Computed values

With r2SCAN+rVV10, we obtain for ordered WGe₀.₅Si₁.₅ (space group #8) (+2% uniaxial strain parallel to [001]) a D(E) averaged from about 0.2 eV below to about 0.2 eV above EF of 0.092 states/eV per atom.
Calculations on ordered Hf₀.₈Ti₀.₂N (space group #12) with SCAN yield a D(E) averaged from about 0.2 eV below to about 0.2 eV above EF of 0.343 states/eV per atom.
Calculations on tetragonal CrB (+6.75% shear, axes [110] and [001]) with PBEsol yield a D(E) averaged from about 0.2 eV below to about 0.2 eV above EF of 0.546 states/eV per atom, a strain energy of 28.03 meV per atom and a shearing stress of 16.30 GPa.
With revPBE, we obtain for Ni₄MgPb (space group #187) (at a pressure of 10 GPa) a D(E) averaged from about 0.2 eV below to about 0.2 eV above EF of 0.712 states/eV per atom.
Calculations on ordered MnS₀.₅Se₀.₅ (space group #166) (+1.2% isotropic strain within the (11-20) plane) with PBEsol (remark: not the ground state) yield a D(E) averaged from about 0.2 eV below to about 0.2 eV above EF of 0.602 states/eV per atom, a mean Fermi velocity ⟨vF⟩ of 4.564 10⁵ m/s, a spin polarisation in the vicinity of the Fermi level of -17.90 %, a largest local spin magnetic moment μ_spin of 3.765 Bohr magnetons, a strain energy of 1.697 meV per atom and a mean in-plane stress σ∥ (positive = tensile) of 1.420 GPa.
With revPBE, we obtain for Hf₂ZrTiSi₄ (space group #6) (+1.6% (010) biaxial strain, out-of-plane dimension fixed) a D(E) averaged from about 0.2 eV below to about 0.2 eV above EF of 0.281 states/eV per atom.
With PBEsol, we obtain for L12 Pt₃Ag (space group #221) a D(E) averaged from about 0.2 eV below to about 0.2 eV above EF of 0.887 states/eV per atom.
Calculations on ordered In₀.₆Ga₀.₄Sb (space group #160) (+0.75% isotropic strain within the (0001) plane) with PBEsol (remark: doubtful) yield a D(E) averaged from about 0.2 eV below to about 0.2 eV above EF of 0.036 states/eV per atom.
Calculations on Ti₂TaNb₂N₅ (space group #12) (+1% isotropic strain within the (010) plane) with PBEsol yield a D(E) averaged from about 0.2 eV below to about 0.2 eV above EF of 0.420 states/eV per atom, a strain energy of 3.535 meV per atom and a mean in-plane stress σ∥ (positive = tensile) of 5.727 GPa.
Calculations on Li₂AuSn (space group #216) (at a pressure of 4.5 GPa) with optB88-vdW yield a D(E) averaged from about 0.2 eV below to about 0.2 eV above EF of 0.246 states/eV per atom and a mean Fermi velocity ⟨vF⟩ of 10.74 10⁵ m/s.
Calculations on Sn2PtTe6 (space group P-3m1) with r2SCAN+rVV10 (remark: doubtful) yield a D(E) averaged from about 0.2 eV below to about 0.2 eV above EF of 0.435 states/eV per atom.
Calculations on MgCu₃O₄ (space group #215) (at a pressure of 8 GPa) with vdW-DF-cx yield a D(E) averaged from about 0.2 eV below to about 0.2 eV above EF of 1.061 states/eV per atom and a largest local spin magnetic moment μ_spin of 0.000 Bohr magnetons.
With SCAN, we obtain for AuCd (space group #221) (keeping the AuZn lattice) a D(E) averaged from about 0.2 eV below to about 0.2 eV above EF of 0.210 states/eV per atom.
Calculations on rhombohedral BiFeO₃ (space group #161) (-0.8% uniaxial strain parallel to [0001]) with PBE (remark: not the ground state) yield a D(E) averaged from about 0.2 eV below to about 0.2 eV above EF of 0.605 states/eV per atom, a spin polarisation in the vicinity of the Fermi level of -56.26 % and a largest local spin magnetic moment μ_spin of 3.019 Bohr magnetons. Measurements on unstrained BiFeO3 (R3c) find an ordered moment of 3.8 μB (for Fe, approximate).
With PBE, we obtain for ZrTiN2 (space group R-3m) a D(E) averaged from about 0.2 eV below to about 0.2 eV above EF of 0.390 states/eV per atom and a mean Fermi velocity ⟨vF⟩ of 6.769 10⁵ m/s.
With PBE, we obtain for MgOsP₂ (space group #160) a D(E) averaged from about 0.2 eV below to about 0.2 eV above EF of 0.914 states/eV per atom and a mean Fermi velocity ⟨vF⟩ of 3.165 10⁵ m/s.
With PBEsol, we obtain for Cr3Si-type Mo₃Si (+1.5% shear, axes [110] and [001]) (remark: doubtful) a D(E) averaged from about 0.2 eV below to about 0.2 eV above EF of 0.490 states/eV per atom.
With AM05, we obtain for Si₄C₃ (space group #166) a D(E) averaged from about 0.2 eV below to about 0.2 eV above EF of 0.205 states/eV per atom.
With PBEsol, we obtain for InGaCuO₄ (space group #160) (+2% strain along the [0001] axis, no transverse cell relaxation) a D(E) averaged from about 0.2 eV below to about 0.2 eV above EF of 0.367 states/eV per atom, a spin polarisation in the vicinity of the Fermi level of -82.59 %, a largest local spin magnetic moment μ_spin of 0.612 Bohr magnetons, a strain energy of 2.971 meV per atom and a σ (uniaxial, tension positive) of 4.155 GPa.
With LDA, we obtain for Co₂B (space group #140) (+2% isotropic strain within the (001) plane) a D(E) averaged from about 0.2 eV below to about 0.2 eV above EF of 1.200 states/eV per atom, a spin polarisation in the vicinity of the Fermi level of -45.17 %, a largest local spin magnetic moment μ_spin of 0.693 Bohr magnetons, a strain energy of 10.58 meV per atom and a mean in-plane stress σ∥ (positive = tensile) of 10.01 GPa. Experimentally, unstrained Co2B (tetragonal CuAl2-type, I4/mcm) has an ordered moment of 0.8 μB (for Co).
Calculations on PbGa₂Te₄ (space group #119) (at a pressure of 3 GPa) with PBEsol yield a D(E) averaged from about 0.2 eV below to about 0.2 eV above EF of 0.514 states/eV per atom.
With r2SCAN, we obtain for Pt2Cu3 (space group I4/mmm) a D(E) averaged from about 0.2 eV below to about 0.2 eV above EF of 0.559 states/eV per atom.
With r2SCAN, we obtain for LuNi₄Sn (space group #216) (+1.5% isotropic strain within the (001) plane) a D(E) averaged from about 0.2 eV below to about 0.2 eV above EF of 0.844 states/eV per atom.
With PBE, we obtain for TaNbAsP (space group #44) (+1% (100) biaxial strain, out-of-plane dimension fixed) (remark: doubtful: the k-mesh, or the interpolation on it, may be too coarse) a D(E) averaged from about 0.2 eV below to about 0.2 eV above EF of 0.154 states/eV per atom.
With LDA, we obtain for Ta₄C₅ (space group #87) (+2% isotropic strain within the (001) plane) a D(E) averaged from about 0.2 eV below to about 0.2 eV above EF of 0.361 states/eV per atom.
With r2SCAN, we obtain for BaSrTi₂Se₆ (space group #123) (at a pressure of 8 GPa) (remark: doubtful) a D(E) averaged from about 0.2 eV below to about 0.2 eV above EF of 0.253 states/eV per atom.
Calculations on PdNiAg2 (space group Pmmm) (+1.6% biaxial strain in the (010) plane, other dimensions held) with r2SCAN yield a D(E) averaged from about 0.2 eV below to about 0.2 eV above EF of 0.687 states/eV per atom, a spin polarisation in the vicinity of the Fermi level of -55.83 % and a largest local spin magnetic moment μ_spin of 0.876 Bohr magnetons.
Calculations on ReRu₃ (space group #194) (+2.25% (10-10) biaxial strain, out-of-plane dimension fixed) with PBEsol yield a D(E) averaged from about 0.2 eV below to about 0.2 eV above EF of 0.755 states/eV per atom, a strain energy of 35.51 meV per atom and a mean in-plane stress σ∥ (positive = tensile) of 17.79 GPa.
Calculations on MoPt2-type VNi₂ (+3% uniaxial strain parallel to [100]) with LDA yield a D(E) averaged from about 0.2 eV below to about 0.2 eV above EF of 0.881 states/eV per atom and a mean Fermi velocity ⟨vF⟩ of 3.230 10⁵ m/s.
With PBE, we obtain for TaRu₂Ag (space group #225) (at a pressure of 20 GPa) a D(E) averaged from about 0.2 eV below to about 0.2 eV above EF of 1.247 states/eV per atom and a mean Fermi velocity ⟨vF⟩ of 3.191 10⁵ m/s.
With LDA, we obtain for MnP-type NiSi (space group Pnma) (+2.4% biaxial strain in the (001) plane) a D(E) averaged from about 0.2 eV below to about 0.2 eV above EF of 0.237 states/eV per atom, a strain energy of 12.32 meV per atom and a mean in-plane stress σ∥ (positive = tensile) of 6.833 GPa.
Calculations on CoNiCu (space group P3m1) with PBEsol yield a D(E) averaged from about 0.2 eV below to about 0.2 eV above EF of 1.055 states/eV per atom, a mean Fermi velocity ⟨vF⟩ of 3.005 10⁵ m/s, a spin polarisation in the vicinity of the Fermi level of -67.58 %, a largest local spin magnetic moment μ_spin of 1.565 Bohr magnetons, a Drude ħω_p (rms average over x, y and z) of 6.297 eV and a Drude plasma frequency for light polarized in the basal plane of 6.416 eV.